| Crystal | Space group | Method | Remark | Formation energy from the elements [eV per atom] | lab value |
|---|---|---|---|---|---|
| ScRh3 | Pm-3m | HSE06+D3 | - | -0.80 | formation enthalpy -206.8 kJ/mol (powder, direct synthesis calorimetry) |
| wurtzite BeO | - | optB88-vdW | - | -3.05 | formation enthalpy -145.4 kcal/mol (α, 298 K) |
| Na$_{7}$Co$_{2}$O$_{6}$ | C2/c | LDA | - | -1.40 | - |
| ErSi | Cmcm | GGA-PBEsol | - | -0.90 | - |
| B2 TiOs | Pm-3m | revPBE | - | -0.69 | - |
| cubic Laves phase MgCu$_{2}$ | - | AM05 | - | -0.12 | formation enthalpy -35 kJ/mol (C15) |
| zinc-blende HgTe | - | r2SCAN-L | - | -0.13 | formation enthalpy -7.6 kcal/mol (298 K) |
| L12 ThRh$_{3}$ | - | PET-OMat (a learned potential that was trained on PBE), at its own relaxed structure and not DFT's | - | -0.69 | formation enthalpy -241 kJ/mol (high-temperature direct synthesis calorimetry) |
| Be$_{4}$B | P4/nmm | revPBE | - | -0.01 | formation enthalpy -18.8 kcal/mol, or -0.163 eV/atom (298 K) |
| magnetoplumbite (PbFe$_{12}$O$_{19}$) | - | revPBE+D3 | D3 may have made this false | -1.21 | - |
| CrB-type NbB | Cmcm | HSE | - | -0.93 | - |
| CaGa2O4 | Pna21 | r2SCANh | - | -2.48 | - |
| spinel NiCr$_{2}$O$_{4}$ | Fd$\bar{3}$m | rev-vdW-DF2 | - | -1.73 | formation enthalpy -1375.7 kJ/mol (cubic, 298 K) |
| Li$_{2}$GeO$_{3}$ | Cmc2$_{1}$ | optB86b-vdW | - | -2.10 | - |
| TmAu2 | I4/mmm | HSE06+D3 | - | -0.96 | - |
| LaVI$_{5}$O$_{16}$ | P2$_{1}$/c | HSE | - | -0.92 | - |